According to PET-OMAD-S (machine-learned potential), Ag2CdSiSe3Te (Cm) ((100) biaxial strain, ε = -1.5%) has an atomic volume of 25.8 Å³ per atom.
At the PET-OMat-S (machine-learned potential) level, MoFeCoSi (F-43m) shows an atomic volume of 12.2 Å³ per atom.
According to HSE06 hybrid DFT, Ti4PdPt3Ge4 (P-43m) has an atomic volume of 17.3 Å³ per atom.
According to optB88-vdW, Pt5Au (P4/mmm) ((001) biaxial strain, ε = +1.2%) has an atomic volume of 16.2 Å³ per atom.
At the N12 level, AuCu3In2 (Amm2) shows an atomic volume of 15.9 Å³ per atom.
At the MACE-MPA-0 (machine-learned potential) level, V2Cu3Pd3 (C222) (remark: not the ground state) shows an atomic volume of 13.7 Å³ per atom.
At the OFR2 level, VRuPtAu (Pmmm) (remark: doubtful) shows an atomic volume of 14.6 Å³ per atom.
According to rVV10, Hf3TiSe5Te3 (P3m1) (at 2 GPa) has an atomic volume of 25.6 Å³ per atom.
According to PET-OMAD-S (machine-learned potential), RbInS2 (I-4m2) has an atomic volume of 26.9 Å³ per atom. Experiment gives RbInS2 (C2/c) a volume of 29.33 Å³/atom (diffraction).
At the DFT (PBEsol) level, TaNi5 (Cmmm) shows an atomic volume of 11.4 Å³ per atom.
According to r2SCAN+D3(BJ), CdGa2SiO6 (P-3m1) has an atomic volume of 11.1 Å³ per atom.
At the PET-MAD-S 1.6 (machine-learned potential) level, Rh2CuV (Fm-3m) shows an atomic volume of 13.1 Å³ per atom.